DFT results

When W4S5Se3 in Pm (+2% biaxial strain in the (001) plane) is calculated with r2SCAN+D3(BJ), the orientationally averaged effective hole mass (harmonic average) is 0.649 m0, the strain energy is 12.57 meV/atom and the average in-plane normal stress (+ tensile, − compressive) is 5.237 GPa.
We ran DFT-PBEsol on ZrN in P63/mmc (remark: doubtful) and found that its mean Fermi speed is 5.869 10⁵ m/s.
When TaSSe in P3m1 is calculated with r2SCAN+SOC, the mean density of states in a window of roughly ±0.2 eV centred on E_F is 0.488 states/eV per atom and the mean Fermi speed is 5.408 10⁵ m/s.
When YF3 in Pnma (+4.5% biaxial strain in the (001) plane, other dimensions held) is calculated with PET-OMAD-S (machine-learned potential) (remark: doubtful: it relaxed to a cell whose proportions differ from the given one's by over 8%), the strain energy is 41.27 meV/atom and the average in-plane normal stress (+ tensile, − compressive) is 11.03 GPa.
We ran HSE06@PBE on SnMgS2 in P4mm (at 2 GPa) and found that its calculated direct gap E_g,dir is 1.541 eV.
In experiments on PbBi4Te7 (P-3m1), the electron mass is 0.29 m_e (effective carrier mass, strongly degenerate n-type, plasma edge reflectivity). When kochkarite (PbBi4Te7) in P-3m1 (+2.4% uniaxial strain along [11-20], other dimensions held) is calculated with PBE+D3(BJ) (remark: doubtful: the gap is so narrow that the bands may be inverted), the electron band mass is 0.11 m0.
As measured, unstrained C (diamond, Fd-3m) has a smallest direct gap of 7.3 eV. We ran GW (G0W0@PBE) on cubic diamond (C) (+0.75% biaxial strain in the (111) plane) and found that its calculated direct gap E_g,dir is 7.182 eV.
As measured, Cd0.5Zn0.5S0.5Se0.5 (wurtzite, P63mc) has a band gap of 2.45 eV (film, 300 K, optical transmission). When ordered Cd0.5Zn0.5S0.5Se0.5 in Pmm2 (-0.8% biaxial strain in the (001) plane) is calculated with HSE06@PBE, the calculated band gap is 1.75 eV.
When ordered W0.25Mo0.75S1.25Se0.75 in Pm is calculated with PBE+D3(BJ), the wavenumber of the lowest-lying optical phonon at the Brillouin zone centre (negative if imaginary) is 30.49 cm^-1, the direction-averaged optical dielectric constant is 13.02 and the directionally averaged long-wavelength refractive index is 3.608.
When Cr3Fe3Ni2C2 in P-4m2 (-1.6% uniaxial strain along [110]) is calculated with DFT-PBEsol (remark: doubtful), the average lateral strain is 0.470 %.
We ran DFT-PBE on YTaO4 in C2/m (-1% uniaxial strain along [100]) and found that its maximum first-shell Ta–neighbour separation r_max is 2.272 Å and its average lateral strain is 0.304 %.
When ordered Hf0.25Zr0.75S2 in I-42m is calculated with SevenNet-0 (machine-learned potential), the bulk modulus is 115 GPa.
When ordered LiTa0.5Nb0.5O3 in R3 (-2.25% biaxial strain in the (11-20) plane, other dimensions held) is calculated with PET-OMat-S (machine-learned potential), the strain energy is 10.83 meV/atom and the average in-plane normal stress (+ tensile, − compressive) is -7.381 GPa.
We ran DFT-PBEsol on Na4SSe in P4/mmm (+1% biaxial strain in the (001) plane) and found that its ε_zz (z normal to the (001) plane) is -0.619 %.
When ordered PbSnSTe0.5Se0.5 in Pmm2 (+3% biaxial strain in the (001) plane) is calculated with DFT-PBE, the atomic volume is 31.1 Å3/atom.
We ran DFT (LDA) on RuAl in P-6m2 and found that its mean density of states in a window of roughly ±0.2 eV centred on E_F is 0.535 states/eV per atom and its mean Fermi speed is 6.131 10⁵ m/s.